compound  symmetry  case  method  remark  result  observed
laitakarite (Bi4Se3)  R-3m  -  r2SCAN+rVV10  doubtful: so small a gap may close between the k-points  calculated band gap 0.1 eV  -
S1 Se1 W1  -  sheet, uniaxial ε = +0.75% along the shortest lattice translation  Stillinger-Weber (force field)  -  energy difference ΔE with respect to the unstrained lattice 0.640 meV atom⁻¹; in-plane uniaxial stress (+ tensile, − compressive) 0.908 N/m  -
AlIn3Sb2Bi2  Fmm2  -  PBE  -  longest Al bond length in the first coordination shell 2.951 Å  -
tetragonal Ba2 O6 Ti1 Zr1  P4mm  pressurized to 6 GPa  B3LYP  -  calculated band gap 4.3 eV  Ba2 O6 Ti1 Zr1 (alloy, Pm-3m) at ambient pressure: band gap 3.3 eV (diffuse reflectance)